Crystal & Symmetry & Case & Method & Remark & Result & expt. \\
\hline
MnRhAu & #129 & - & MACE-MPA-0 (machine-learned potential) & - & ΔHf -0.1 eV atom⁻¹ & - \\
CmS₂ & #11 & +0.8% uniaxial strain parallel to [001] & DFT (PBEsol) & - & a-axis length 3.852 Å; length of lattice vector b 3.841 Å; c-axis lattice parameter 7.968 Å; calculated density 8.767 g cm⁻³; mean nearest-neighbour (NN) spacing 2.784 Å; d_min(Cm–1NN) 2.817 Å & - \\
ZrVCu₂Ga₄ & #99 & -1.5% uniaxial strain parallel to [100] & PET-OMat-S (machine-learned potential) & - & mean atomic volume 16 Å³ per atom & - \\
BaMg₅Hg₂ & #71 & - & DFT (r2SCAN) & - & mean atomic volume 26 Å³ per atom & - \\
BaBiBS₄ & #12 & - & hybrid DFT (HSE06) & - & theoretical min. direct gap 2.946 eV & band gap 2.34 eV (experimental value quoted from Geng et al.) \\
Nb₆Mg₃Ag & #38 & - & PET-OMat-S (machine-learned potential) & - & frequency of the lowest Γ-point optical mode (negative values denote imaginary frequencies) 65.96 cm^-1 & - \\
PtRhNiAl₃ & #99 & - & DFT (r2SCAN) & - & ΔHf -0.9 eV atom⁻¹ & - \\
PdNi₂ & #164 & - & WC & - & theoretical bandgap 0.0 eV & - \\
MnFeCo₃Ni₃ & #66 & +1% equibiaxial strain in (001) & MEAM (force field) & - & elastic strain energy 1.676 meV per atom; mean in-plane stress σ∥ (positive = tensile) 2.360 GPa & - \\
Fe2Co3Ga & P-3m1 & +3% biaxial strain in the (0001) plane & MACE-MPA-0 (machine-learned potential) & - & elastic strain energy 28.07 meV per atom; mean in-plane stress σ∥ (positive = tensile) 12.07 GPa & - \\
Ti₂SnS₄Te₂ & #8 & - & DFT (LDA) & - & theoretical bandgap 0.0 eV & - \\
Mn₂FeGe₃ & #65 & - & PET-OMat-S (machine-learned potential) & - & mean atomic volume 15 Å³ per atom & - \\
Ru₂Co₁₁NiZn₂ & #139 & - & DFT (PBEsol) & - & mean atomic volume 11 Å³ per atom & - \\
InGaCl₆ & #5 & - & rev-vdW-DF2 & - & strong optical absorption onset E_onset at 10 μm⁻¹ 3.939 eV; optical reflectivity at a wavelength of 589 nm 12.38 %; RI at 589 nm 2.086; absorption index k at 589 nm 0.000; RI at 193 nm 2.351; absorption index k at 193 nm 0.486 & - \\
TiCo2Al5 & P2/m & - & hybrid DFT (HSE06) & - & DOS near EF (about ±0.2 eV) 0.375 states/eV per atom; isotropic shear modulus μ (Hill approximation) 74.16 GPa; Hill-averaged Young's modulus 188.4 GPa; Poisson's ratio from the Hill-averaged bulk and shear moduli 0.270; longitudinal sound velocity vl (polycrystalline) 7.184 km/s; transverse wave speed cT in a polycrystalline solid 4.032 km/s & - \\
Ba2SrScTi2O9 & P-3m1 & - & MACE-MPA-0 (machine-learned potential) & - & mean atomic volume 13 Å³ per atom & - \\
GeSbTe₃ & #160 & +4.5% equibiaxial strain in (0001) & rev-vdW-DF2 & - & DOS near EF (about ±0.2 eV) 0.710 states/eV per atom; mean in-plane stress σ∥ (positive = tensile) 1.013 GPa & - \\
H₄FeO₂Br₂ & #12 & magnetic configuration: parallel & MVS & - & magnetic moment 0.4 μB per atom & - \\
Ba4Zn6TlSiSn8 & I-42m & - & PET-OMat-S (machine-learned potential) & - & bulk modulus B0 40 GPa & - \\
In₆BSb₇ & #146 & - & SevenNet-0+D3(BJ) (machine-learned potential) & - & ΔHf 0.1 eV atom⁻¹ & - \\
GaSCl & #160 & at the lattice parameters of AlSCl & rev-vdW-DF2 & - & bulk modulus B0 30 GPa & - \\
Ni₈Zr₅Ti₃ & #139 & shear strain of +2.25% between the [100] and [001] directions & DFT (r2SCAN) & - & DOS near EF (about ±0.4 eV) 1.061 states/eV per atom; elastic strain energy 0.666 meV per atom; shear stress 0.627 GPa & - \\
HfV₂In & #123 & at the lattice parameters of HfZr₂In & SCAN & doubtful & mean Fermi speed 2.463 10⁵ m/s & - \\
Sc2CrCo9 & P4/mmm & - & PET-OMat-S (machine-learned potential) & - & c44 86.84 GPa; Poisson's ratio from the Hill-averaged bulk and shear moduli 0.297; longitudinal sound velocity vl (polycrystalline) 5.106 km/s; transverse wave speed cT in a polycrystalline solid 2.743 km/s; Debye temperature from elastic wave velocities 398.4 K & - \\